DFT results

HSE06 gives Zr3Hf3Ge2Si (P-62m) a theoretical band-gap energy of 0.00 eV.

r2SCAN+rVV10 predicts that Ti3C2Si (P63/mmc) (under 6 GPa) has a V/N of 11.6 Å^3/atom. Experimentally, Ti3C2Si (P63/mmc) at ambient pressure has a volume of 11.96 Å³/atom (diffraction).

LDA gives MoTa7 (R-3m) a N(E) within ~0.2 eV of E_F of 1.139 states/eV per atom.

HSE06 predicts that Rh2Mo (I4/mmm) has a minimum optical phonon frequency ω_min at the Γ point (imaginary modes negative) of 139.2 1/cm.